RbSO2F (P21/m): theory against experiment

Volume: calculated: PBEsol+D3 17.75 Å³/atom; PET-OMat-S (machine-learned potential) 20.93 Å³/atom; rev-vdW-DF2 19.05 Å³/atom; SevenNet-0 (machine-learned potential) 21.28 Å³/atom; r²SCAN+rVV10 18.37 Å³/atom; DFT (r2SCAN) 19.17 Å³/atom; DFT (PBEsol) 19.1 Å³/atom | lab: 19.46 Å³/atom (diffraction); 19.16 Å³/atom (diffraction)